NaLiSn in #194
functional: r2SCAN+rVV10
atomic volume: 22.2 Å³/atom

Na₂(ClO₄)Cl in #129
functional: r²SCAN
atomic volume: 16.0 Å³/atom

Ni3Bi2S2 in C2/m
functional: r²SCAN
atomic volume: 18.4 Å³/atom
experiment: volume 18.28 Å³/atom (diffraction)

SrBi₂O₆ in #162
functional: r²SCAN
atomic volume: 16.0 Å³/atom
experiment: volume 15.77 Å³/atom (diffraction)

NiAs-type MnSe in P63/mmc
functional: r2SCAN+rVV10
atomic volume: 19.4 Å³/atom
experiment: MnSe (P63mc): volume 24.70 Å³/atom (diffraction)

AlN in F-43m
functional: r²SCAN
atomic volume: 10.4 Å³/atom
experiment: AlN (P63mc): volume 10.43 Å³/atom (diffraction)

ordered Ba₀.₅Ca₀.₅Pd₂ in #216
functional: r²SCAN
atomic volume: 20.2 Å³/atom

Pt₂HgTe in #187
functional: r2SCAN+rVV10
atomic volume: 20.5 Å³/atom

Ti(SeO₃)₂ in #4
functional: PBEsol
atomic volume: 14.0 Å³/atom
experiment: Ti(SeO3)2 (P21/c): volume 13.75 Å³/atom (diffraction)

WSeBr₄ in #9
functional: r²SCAN
atomic volume: 33.9 Å³/atom

Li₂CdGe in #216
functional: r²SCAN
atomic volume: 16.7 Å³/atom

Ba₂BiAs₂ in #71
functional: PBE+D3
atomic volume: 30.8 Å³/atom

LiNbO3-type FeInO₃
functional: r2SCAN+U
atomic volume: 11.3 Å³/atom
experiment: FeInO3 (P63/mmc): volume 11.67 Å³/atom (296 K, diffraction)

TiAuGa in #194
functional: r2SCAN+rVV10
atomic volume: 16.2 Å³/atom

IrReAs₂Te₂ in #4
functional: r2SCAN+rVV10
atomic volume: 20.2 Å³/atom

CsMgTaO4 in Pna21
functional: r²SCAN
atomic volume: 20.3 Å³/atom

La₂PtI₂ in #164
functional: r2SCAN+rVV10
atomic volume: 35.3 Å³/atom

Na3PS4 in I-43m
functional: r²SCAN
atomic volume: 21.2 Å³/atom
experiment: Na3PS4 (P-421c): volume 21.44 Å³/atom (300 K, diffraction)

SrIn₂Se₂ in #166
functional: r2SCAN+rVV10
atomic volume: 29.1 Å³/atom

B₃AsP₂ in #160
functional: r²SCAN
atomic volume: 12.3 Å³/atom

K₃Ga₈Sn in #119
functional: r²SCAN
atomic volume: 25.4 Å³/atom

GaOI in #29
functional: vdW-DF3-opt2
atomic volume: 24.0 Å³/atom

Hg2CdS2Br2 in I212121
functional: r2SCAN+rVV10
atomic volume: 27.9 Å³/atom

HgAlS₂ in #12
functional: r2SCAN+rVV10
atomic volume: 23.2 Å³/atom